Computed values

HSE12s run on Na2AcBiSe4 [P2/m] finished: calculated widest gap near the Fermi level = 2.032 eV, calculated gap between filled and empty levels = 2.032 eV
M06-SX run on tetragonal MgBi2O6 [P4_2/mnm] finished: calculated widest gap near the Fermi level = 1.594 eV, calculated gap between filled and empty levels = 1.594 eV; vs measured: optical gap 1.8 eV (at an unstated temperature, on a degenerate n-type polycrystal)
GW (G₀W₀@r²SCAN) run on cubic ordered Mg0.25Zn0.75Se [P-43m], neutral missing Se atom (VSe), 32 atoms/cell finished: calculated widest gap near the Fermi level = 3.079 eV, calculated gap between filled and empty levels = 3.079 eV
PBEsol0 run on hexagonal Ni2Mo3O8 [P6_3mc] finished: calculated widest gap near the Fermi level = 3.571 eV, calculated gap between filled and empty levels = 3.571 eV, largest spin moment on one atom = 1.739 μB; vs measured: band gap 1.7 eV (polar hexagonal A2Mo3O8 (kamiokite type), single crystal, optical transmittance), ordered moment 1.1 μB (hexagonal, polar honeycomb M2Mo3O8 type, single crystal, for Ni, 2 K, single-crystal neutron diffraction)
HSE run on orthorhombic Al4CO4 [Cmc2_1], substitutional Br impurity at the C site (BrC), sublattice concentration 1/6 finished: calculated widest gap near the Fermi level = 2.117 eV, calculated gap between filled and empty levels = 1.944 eV, net spin moment of the cell = 1 μB, largest spin moment on one atom = 0.085 μB
HSE06+D3(BJ) run on monoclinic NbI5 [P2_1/c], substitutional S impurity at the I site (SI) (site 2 of 5), sublattice concentration 1/20 finished: calculated widest gap near the Fermi level = 0.671 eV, calculated gap between filled and empty levels = 0.000 eV; vs measured: undoped NbI5 (phase not stated): band gap 1.0 eV
evGW0@r²SCAN run on SrHfO3 [Pnma] finished: calculated widest gap near the Fermi level = 6.163 eV, calculated gap between filled and empty levels = 6.163 eV; vs measured: SrHfO3 (Pnma): band gap 6.1 eV (film, spectroscopic ellipsometry)
DSH run on monoclinic BaGa4O7 [C2/c], substitutional N impurity at the O site (NO) (site 3 of 4), sublattice concentration 1/14 finished: calculated widest gap near the Fermi level = 5.058 eV, calculated gap between filled and empty levels = 5.058 eV, net spin moment of the cell = 1 μB, largest spin moment on one atom = 0.704 μB
MS0 run on monoclinic Ge7Si5 [Pm], neutral Ge-on-Si antisite defect (GeSi) (site 1 of 5), 24 atoms/cell finished: calculated widest gap near the Fermi level = 0.995 eV, calculated gap between filled and empty levels = 0.995 eV
DD-r²SCANH run on orthorhombic Ba3InSe4Br [Fmmm], substitutional Cl impurity at the Br site (ClBr), sublattice concentration 1/4 finished: calculated widest gap near the Fermi level = 3.875 eV, calculated gap between filled and empty levels = 3.875 eV
SOGGA run on TiO2-II [Pbcn], Sc substituting for Ti, 1 in 16 finished: calculated widest gap near the Fermi level = 2.688 eV, calculated gap between filled and empty levels = 0.000 eV; vs measured: TiO2 (Pbcn): band gap 3.18 eV (powder, nanostructure, valence-loss EELS and UV-VIS diffuse reflectance)
HSE run on monoclinic ordered PbS0.5Se0.25Te0.25 [C2] finished: calculated widest gap near the Fermi level = 0.905 eV, calculated gap between filled and empty levels = 0.905 eV
DSH run on monoclinic AlNbO4 [C2/m], Se substituting for O (site 1 of 4), 1 in 32 finished: calculated widest gap near the Fermi level = 4.795 eV, calculated gap between filled and empty levels = 4.795 eV
HSE run on alpha-CaB2H8 [Fddd], neutral B vacancy, 44-atom cell finished: calculated widest gap near the Fermi level = 4.981 eV, calculated gap between filled and empty levels = 1.013 eV, net spin moment of the cell = 1 μB, largest spin moment on one atom = 0.065 μB
RS-DDH run on rhombohedral SrLa2ZrO6 [R3], neutral missing La atom (VLa) (site 1 of 2), 70 atoms/cell (remark: doubtful) finished: calculated widest gap near the Fermi level = 3.202 eV
r²SCAN run on tetragonal Rb2TaSCl5 [I4mm], neutral missing Ta atom (VTa), 36 atoms/cell finished: calculated widest gap near the Fermi level = 1.143 eV, calculated gap between filled and empty levels = 1.143 eV
r²SCAN+D4 run on CrVO4-type AlPO4, neutral missing Al atom (VAl), 48 atoms/cell finished: calculated widest gap near the Fermi level = 5.432 eV, calculated gap between filled and empty levels = 0.000 eV; vs measured: undoped AlPO4 (phase not stated): optical gap 8.1 eV
HSE run on rhombohedral BaCoF6 [R-3m] finished: calculated widest gap near the Fermi level = 2.700 eV, calculated gap between filled and empty levels = 2.700 eV, largest spin moment on one atom = 3.610 μB
GGA-PBEsol run on trigonal RbMgBiCl6 [P312], neutral missing Cl atom (VCl), 27 atoms/cell finished: calculated widest gap near the Fermi level = 2.334 eV, calculated gap between filled and empty levels = 0.745 eV
vdW-DF-cx run on cubic Ba2NbIrO6 [Fm-3m], substitutional Y impurity at the Ba site (YBa), sublattice concentration 1/6 finished: calculated widest gap near the Fermi level = 0.910 eV, calculated gap between filled and empty levels = 0.000 eV
HSE run on KBaCoH6 [F-43m], Rb substituting for K, 1 in 8 finished: calculated widest gap near the Fermi level = 4.279 eV, calculated gap between filled and empty levels = 4.279 eV
GGA-PBEsol run on Cd2ZnS3 [P63mc], Hg substituting for Zn, 1 in 6 finished: calculated widest gap near the Fermi level = 1.064 eV, calculated gap between filled and empty levels = 1.064 eV
HSE run on rhombohedral ordered Ga2.5Al0.5N2P [R3] finished: calculated widest gap near the Fermi level = 1.369 eV, calculated gap between filled and empty levels = 1.369 eV
HSE06+D3(BJ) run on triclinic ordered GaTe0.375S0.625 [P1], substitutional P impurity at the S site (PS) (site 4 of 5), sublattice concentration 1/10 finished: calculated widest gap near the Fermi level = 0.867 eV, calculated gap between filled and empty levels = 0.000 eV
GGA-PBEsol run on monoclinic NiB2O4 [C2/c], substitutional Br impurity at the O site (BrO) (site 1 of 2), 12.5% Br doping (remark: not the ground state; doubtful) finished: calculated widest gap near the Fermi level = 0.919 eV
CAM-B3LYP run on 1T-HfS2, substitutional Cu impurity at the Hf site (CuHf), sublattice concentration 1/9 (remark: doubtful: the moment doesn't fit the electron count, so bands are partly filled on this k-mesh) finished: calculated widest gap near the Fermi level = 1.121 eV, calculated gap between filled and empty levels = 0.000 eV, net spin moment of the cell = 1.5 μB, largest spin moment on one atom = 0.454 μB; vs measured: HfS2 (P-3m1): band gap 1.96 eV (n-type)
HSE run on monoclinic ordered Hf2.5Zr0.5N2O3 [Cm], neutral missing Hf atom (VHf) (site 4 of 5), 32 atoms/cell finished: calculated widest gap near the Fermi level = 2.139 eV, calculated gap between filled and empty levels = 1.082 eV, net spin moment of the cell = 4 μB, largest spin moment on one atom = 1.317 μB
GGA-PBEsol run on tetragonal ordered In0.6Al0.4N [I-4m2] finished: calculated widest gap near the Fermi level = 0.683 eV, calculated gap between filled and empty levels = 0.683 eV; vs measured: In0.6Al0.4N (alloy, P63mc): optical gap 2.3 eV (film, 298 K, apparent gap, high residual carrier concentration, optical transmittance)
BEEF-vdW run on K8Au2TeCl5 [Cmmm], far pair (remark: doubtful) finished: calculated widest gap near the Fermi level = 3.106 eV, calculated gap between filled and empty levels = 0.000 eV
AM05 run on Ag6SiSO8 [I41/amd], Se substituting for Ag (5-fold site), 1 in 12 finished: calculated widest gap near the Fermi level = 0.336 eV, calculated gap between filled and empty levels = 0.043 eV
r²SCAN run on orthorhombic Zn2NI [Pnma], substitutional Te impurity at the I site (TeI), sublattice concentration 1/8 (remark: doubtful) finished: calculated widest gap near the Fermi level = 1.191 eV
HSE run on tetragonal Mg2ZnO3 [P4_2/mmc], substitutional Li impurity at the Zn site (LiZn), sublattice concentration 1/4 finished: calculated widest gap near the Fermi level = 3.354 eV, calculated gap between filled and empty levels = 0.000 eV, net spin moment of the cell = 1 μB, largest spin moment on one atom = 0.139 μB